Calculated properties

Compound	Symmetry	System	Functional	Result	experimental value
Co9Ge4H2	Fmm2	gap: HSE06, wavelength: 248, period: 100, width: 30, height: 150	r2SCAN, with independent particles	film RI at 248 nm 2.28; thin-film extinction coefficient (k) at λ = 248 nm 2.00	-
La2O2Zn	I4/mmm	-	linear response in r2SCAN	electron-phonon mass enhancement parameter λ 0.74	-
C4MoNTi4	R-3m	-	DFT (r2SCAN)	net magnetic moment μ 0.0 Bohr magnetons per atom	-
CMgO3	R-3c	temperature: 300	Boltzmann equation in PET-OMat, on a structure that the potential relaxed and DFT didn't	off-diagonal fraction κ_OD/κ_L at 300 K (phonon Boltzmann transport, MLFF) 2.74 %; four-phonon scattering fraction for heat-carrying phonons at 300 K (BTE, MLIP) 12.9 %; mean free path above which phonons carry half of the heat at 300 K (Boltzmann transport, machine-learned potential) 17.9 nm; aa component of the lattice thermal conductivity tensor at 300 K (phonon Boltzmann equation, ML interatomic potential) 14.72 W m⁻¹ K⁻¹; BTE-calculated LTC along the b axis at 300 K using a machine-learning force field (MLFF) 14.72 W m⁻¹ K⁻¹; c-axis κ_lat at 300 K from Boltzmann transport with a machine-learned force field 14.86 W m⁻¹ K⁻¹	thermal conductivity 7.32 W/(m K) (polycrystal, 99% dense, 308 K, steady state), thermal conductivity 5.83 W/(m K) (magnesite)
AlGeTe	R-3m	-	r2SCAN+rVV10	volumetric mass density 4.47 g/cm^3; decomposition energy (negative if stable) -36 meV/atom; cohesive energy 3.77 eV per atom	-
(061)-oriented Al2B2Sc3 surface	Cmmm	-	DFT (r2SCAN)	surface energy γ 1.7 J m-2	-
Ta2Te	P4/nmm	-	Eliashberg theory (on r2SCAN's linear response, with PBEsol's spin-orbit correction)	superconducting coherence length in the clean limit 24.4 nm; product λ⟨ω²⟩ of EPC constant and mean square phonon frequency in r2SCAN, with any SOC correction 165 meV²; ω_log (r2SCAN, with any SOC correction) 11.5 meV	-
(0001)-oriented O6PbSb2 surface	P-31m	-	DFT (r2SCAN)	surface energy γ 0.4 J m-2	-
InS8Zr4	R-3m	-	DFT (r2SCAN)	shear modulus 20 GPa; elastic modulus (E) 46 GPa	-
Hf2Sn	P63/mmc	-	r2SCAN+rVV10	E_form -0.4 eV per atom	-
I5SbSr4	C2/m	-	r2SCAN+rVV10	E_form -1.8 eV per atom	-
Mg2ZnBN3	P63/mmc	-	DFT (r2SCAN)	r2SCAN-BTE κ_l ∥ a at 300 K 38.31 W m⁻¹ K⁻¹; lattice contribution to the thermal conductivity along b at 300 K (Boltzmann transport, r2SCAN meta-GGA) 38.31 W m⁻¹ K⁻¹; lattice thermal conductivity κ_L in the c direction at 300 K from the phonon BTE with the r2SCAN functional 16.61 W m⁻¹ K⁻¹; mean free path above which phonons carry half of the heat at 300 K (Boltzmann transport, r²SCAN) 43.7 nm; isotope-pure κ_ph at T = 300 K, averaged over directions (BTE, r2SCAN) 33.88 W m⁻¹ K⁻¹; fractional four-phonon contribution to the inverse lifetime of heat-carrying phonons at 300 K from Boltzmann transport theory at the r2SCAN level 9.0 %	-
Cu2SnTe3	Imm2	-	DFT (r2SCAN)	shear modulus 23 GPa; elastic modulus (E) 60 GPa	-
CaO3Si	I41/a	-	hybrid DFT (HSE06)	net magnetic moment μ 0.0 Bohr magnetons per atom	-
CsRbSe5	P212121	-	r2SCAN+rVV10	theoretical smallest direct gap 1.03 eV	-
Ge6IrSr2Zn	P4mm	-	Meep, on r2SCAN	dense-line contrast of the mask 92.5 %; mask-induced best-focus difference between two pitches 12.6 nm	-